Simulation summary

When rhombohedral Hf2CAl [R3m] is calculated with MACE-MPA-0 (machine-learned potential), the lowest ω_opt(Γ) (< 0 if imaginary) is 119.8 cm^-1. We ran DD-RSH-CAM on wurtzite carborundum (+6.75% [11-20]/[1-100] shear strain) and found that its calculated smallest direct gap is 5.103 eV. In experiments on unstrained SiC (cubic, F-43m), the smallest direct gap is 6.0 eV (300 K). We ran r²SCAN+rVV10 on orthorhombic Ni2Te [Cmcm] and found that its average DOS within approximately ±0.2 eV of the Fermi level is 1.060 states/eV per atom. When SrBrI [P4/nmm] is calculated with DFT (PBEsol), the mean atomic volume is 33.3 Å³/atom. When α-plumbic oxide [Pbcn] is calculated with DFT-LDA (remark: doubtful: it relaxed to a cell whose proportions differ from the given one's by over 8%), the mean atomic volume is 13.1 Å³/atom. In the lab, it shows a volume of 13.49 Å³/atom (diffraction). We ran DFT (PBEsol) on hexagonal molybdenum monophosphide (biaxial ε∥ = +1%, (11-20) plane) and found that its mean atomic volume is 14.3 Å³/atom. In experiments on unstrained MoP (P-6m2), the volume is 14.35 Å³/atom (diffraction). When monoclinic ordered In0.6Al0.2Ga0.2Sb [Cm] is calculated with r²SCAN+D3(BJ)-ATM, the hole effective mass (harmonic mean over directions) is 0.068 m₀. We ran DFT (r2SCAN) on orthorhombic antimony orthophosphate [Cmcm] (remark: doubtful) and found that its electron effective mass is 0.73 m₀. We ran rVV10 on monoclinic Se2S [C2] (biaxial ε∥ = +0.5%, (010) plane) (remark: doubtful: it relaxed to a cell whose proportions differ from the given one's by over 8%; without LO-TO splitting) and found that its highest Γ-point phonon frequency is 284 cm^-1. When tetragonal CdPbP2 [I-42d] is calculated with DFT-LDA, the formation energy is 0.09 eV per atom. We ran DFT (PBEsol) on trigonal ordered ZnS0.8Te0.2 [P3m1] (-3% uniaxial deformation along [1-100]) (remark: without LO-TO splitting) and found that its highest Γ-point phonon frequency is 340 cm^-1. When triclinic LiRuCl6 [P-1] is calculated with DFT (r2SCAN), the mean atomic volume is 22.4 Å³/atom.